DFT results

1. CaMgAl₄ (F4̄3m): revTPSS theoretical band gap E_g 0.00 eV
2. SrZrSi₂O₇ (C2), (001) plane strained biaxially by +2%, remaining dimensions unchanged: PBEsol (remark: without LO-TO splitting) highest Γ-point phonon frequency 922 cm-1
3. AgLaYAl (F4̄3m), cell parameters taken from MgLaYAl: LDA (VWN) D(E) averaged from about 0.2 eV below to about 0.2 eV above E_F 1.079 states/eV per atom, mean Fermi velocity ⟨v_F⟩ 2.015 10⁵ m/s
4. Ga₄AlN₄Sb (R3m): HSE12s atomic volume 14.1 Å3/atom
5. LaPtGeN (P4/nmm): r2SCAN electron-phonon resistivity at 300 K 56.5 uOhm cm
6. Ag2ZnSnTe4 (I-4), +2.25% biaxial strain in the (001) plane, other dimensions held: r2SCAN (remark: without LO-TO splitting) highest Γ-point phonon frequency 169 cm-1
7. CdInBiTe (R3m): PBEsol elastic constant C44 12.63 GPa, Poisson's ratio (Voigt–Reuss–Hill average) 0.330, polycrystalline longitudinal sound velocity 2.962 km/s, polycrystalline transverse sound velocity 1.492 km/s, Θ_D (elastic) 150.7 K
8. Rb₄SiCN₄ (C2/m), cell parameters taken from K₄SiCN₄: PBEsol (remark: without LO-TO splitting) highest Γ-point phonon frequency 1985 cm-1
9. ringwoodite (Mg₂SiO₄): optB88-vdW atomic volume 9.7 Å3/atom; vs measured: volume = 9.36 Å³/atom (diffraction)
10. GaAl₂Te₃ (C2/m): rVV10 bulk modulus K 24 GPa
11. Mn3W3Si2 (R32): r2SCAN polycrystalline transverse sound velocity 3.263 km/s, Θ_D (elastic) 463.6 K
12. Sn₂SSe₂Te (P3m1): r²SCAN+D3(BJ) atomic volume 26.7 Å3/atom
13. AlB2-type BaGa₂ (P6/mmm): HSE06 (remark: doubtful: it includes the strain energy of another functional's geometry) formation enthalpy -0.52 eV atom⁻¹
14. Li₂Ga₂SeSTe₂ (P1): rev-vdW-DF2 atomic volume 25.9 Å3/atom
15. V₂Co₃Al (P4/mmm): HSE06 net spin moment 0.71 μB/atom
16. Sr₃Fe₂O₅ (Immm), at 6 GPa: r2SCAN atomic volume 13.6 Å3/atom